vdW-DF-C09 predicts that ScTe2As3Se [R3m] (remark: doubtful: it includes the strain energy of another functional's geometry) has a ΔEf of -0.26 eV atom⁻¹.
GGA-PBE predicts that beta-quartz silicon dioxide (+1.5% biaxial strain in the (0001) plane, other dimensions held) has a strain energy of 5.088 meV atom⁻¹ and a mean biaxial stress (tension positive) of 4.119 GPa.
HSE06@PBE gives ordered W0.75Mo0.25Te2 [P-6m2] a theoretical lowest direct band-gap energy E_dir of 1.438 eV.
GGA-PBEsol predicts that wurtzite cadmium sulphide [P6_3mc] has a C33 of 96.08 GPa, a C44 of 15.21 GPa, a Poisson's ratio νH in the Hill approximation of 0.371, a longitudinal acoustic velocity (polycrystalline average) of 4.187 km s⁻¹, an isotropic aggregate VS of 1.898 km s⁻¹ and a Debye temperature from elastic wave velocities of 219.0 K. Experiment gives it a C33 of 93.97 GPa (quoted from Bolef et al.), a C44 of 15 GPa (hexagonal, class 6mm), a Poisson's ratio of 0.364 (isotropic average of measured elastic constants), a longitudinal speed of sound of 4.24 km/s (wurtzite), a transverse speed of sound of 1.76 km/s and a Debye temperature of 220 K (wurtzite).
EAM (force field) gives Fe2PtNi9 [P4/mmm] a Hill-averaged shear modulus GH of 70.76 GPa, a VRH-averaged elastic modulus E of 187.2 GPa, a C11 of 228.1 GPa, a C12 of 150.4 GPa, a C13 of 154.3 GPa and a C33 of 211.7 GPa.
PBE+D3(BJ) predicts that MgGeO2 [Amm2] has a ρ_calc of 4.624 g/cm³, an average nearest-neighbor distance of 1.995 angstrom, a cell length a of 3.018 angstrom, a unit-cell parameter b of 3.103 angstrom, a unit cell dimension c of 9.889 angstrom and a mean Ge-site bond distance (CN = 5) of 2.141 angstrom.
PET-OMAD-S (machine-learned potential) predicts that CsSrBr3 (cesium strontium bromide) [Pnma] (-2.25% uniaxial strain along [010], other dimensions held) has a strain energy of 2.083 meV atom⁻¹ and a σ (uniaxial, tension positive) of -0.762 GPa.
revTPSS gives Na2HCl [R-3m] (+3% biaxial strain in the (0001) plane, other dimensions held) a strain energy of 4.735 meV atom⁻¹ and a mean biaxial stress (tension positive) of 1.434 GPa.
GFN1-xTB (tight binding) predicts that NbReMo2Se8 [Imm2] (remark: doubtful: it relaxed to a cell whose proportions differ from the given one's by over 8%) has an incompressibility of 49 GPa.
MACE-MPA-0 (machine-learned potential) predicts that MgLaLuSe4 [I4mm] has a softest optical mode frequency at q = 0 (negative if unstable) of -77.66 cm⁻¹.
LAK gives InBP2 [P-4m2] (+2% biaxial strain in the (001) plane) a strain energy of 7.283 meV atom⁻¹ and a mean biaxial stress (tension positive) of 3.259 GPa.
rSCAN predicts that ordered Mg0.75Zn0.25O [P-6m2] (remark: doubtful: it includes the strain energy of another functional's geometry) has a ΔEf of -2.59 eV atom⁻¹.